Simulation summary

[PET-MAD-S 1.6+D3(BJ) (machine-learned potential)] ordered AlSe0.75S0.25 (P3m1), -0.8% biaxial strain parallel to (0001): atomic volume = 23.8 Å3/atom
[rev-vdW-DF2] GeBi2Sb2Te7 (P-3m1), +3% biaxial strain parallel to (0001): out-of-plane strain ε⊥ for the (0001) orientation = -3.246 %
[LDA] TiPdTe4 (P2/m) (remark: doubtful: it includes the strain energy of another functional's geometry): E_form = -0.39 eV/atom
[PBEsol] Sr2MnO3Cl (P4/nmm), spins alternating (100) planes (remark: doubtful): electronic DOS in a window of about ±0.4 eV centered on the Fermi energy = 0.177 states/eV per atom
[LDA] CsSrF3 (Pm-3m): lowest optical phonon frequency at Γ (imaginary shown as negative) = -30.85 cm-1
[optB86b-vdW] MgPb2S2Se (Imm2), +1.5% equibiaxial strain in (100), other strain components zero (remark: doubtful): hole effective mass mh* harmonically averaged over directions = 0.352 m_e
[LDA] Be2PI (P3m1), constrained to the Be2AsI lattice: calculated Eg = 1.50 eV
[HSE06] BiVBr6, 2D sheet, uniaxial Δa/a0 = +3%, with a the shortest lattice vector: net spin moment = 0.25 μB per atom
[LDA] ordered Sc2Hf0.5Zr0.5SiO7 (Cm): theoretical density = 4.396 g/cc, mean nearest-neighbour distance = 1.812 Å, a = 10.97 Å, b lattice parameter = 8.484 Å, unit-cell parameter c = 6.491 Å, angle β between the conventional lattice vectors a and c = 114.1 degrees
[GW (G0W0@PBE)] cubic LaAlO3 (Pm-3m), +3% [001] uniaxial strain: calculated Eg = 4.24 eV [experiment: unstrained LaAlO3 (perovskite, R-3c): band gap = 5.6 eV]
[r²SCAN] β-HGaO2, -1% biaxial strain parallel to (001) (remark: doubtful): longest Ga–X distance (X = first-shell neighbor) = 2.128 Å
[SevenNet-l3i5 (machine-learned potential)] LuFe4Al8 (I4/mmm), at 4 gigapascals: atomic volume = 14.0 Å3/atom [experiment: LuFe4Al8 (I4/mmm) at ambient pressure: volume = 14.77 Å³/atom (diffraction)]
[PET-OMAD-S (machine-learned potential)] LiBO2 (I-42d), -0.5% [001] uniaxial strain: atomic volume = 7.1 Å3/atom [experiment: unstrained LiBO2 (P21/c): volume = 9.26 Å³/atom (diffraction)]
[PBEsol] ordered Ta0.25Nb0.75O2 (Cmmm), +2% equibiaxial strain in (001), other strain components zero (remark: doubtful): energy relative to the unstrained structure = 15.54 meV atom⁻¹
[r²SCAN] NbS2Br2, 2D sheet: calculated Eg = 1.90 eV
[r²SCAN] halite (NaCl), at 2 gigapascals: calculated minimum vertical band gap = 6.328 eV [experiment: NaCl (NaCl structure, Fm-3m) at ambient pressure: band gap = 8.5 eV (approximate value)]